DFT results

At the DFT (PBE) level, Sn3GeO8 [Immm] shows a calculated band gap Eg of 0.74 eV.
At the PBE0@PBE level, wurtzite magnesium selenide [P6₃mc, #186] (biaxially strained by -1% in the (0001) plane) shows a calculated band gap Eg of 4.35 eV. When unstrained MgSe (zinc blende, F-43m) is measured, the band gap is 4.05 eV (300 K).
According to GW (G0W0@PBE), rock-salt strontium monosulfide [Fm3̄m, #225] (ε_biax = +4.5% in the (111) plane, all other strains zero) has a calculated band gap Eg of 4.05 eV. Experiment gives unstrained SrS (Fm-3m) a band gap of 4.1 eV.
According to HSE06@PBE, B1 rubidium hydride has a calculated band gap Eg of 3.82 eV. As measured, it has a band gap of 4.91 eV (powder, optical transmission).
According to HSE06@PBE, tetragonal GaYN₂ [I4̄2d, #122] has a calculated band gap Eg of 3.70 eV.
According to HSE06@PBE, zinc monoselenide (ZnSe) has a calculated band gap Eg of 2.37 eV. In the lab, ZnSe (F-43m) shows a band gap of 2.69 eV (direct).
At the DFT (PBE) level, rhombohedral copper aluminium ditelluride (CuAlTe₂) [R3̄m, #166] shows a calculated band gap Eg of 0.17 eV. Measurements on CuAlTe2 (chalcopyrite, I-42d) find a band gap of 2.06 eV (300 K).
At the GW (G0W0@PBEsol) level, β-sodium azide shows a calculated band gap Eg of 7.53 eV.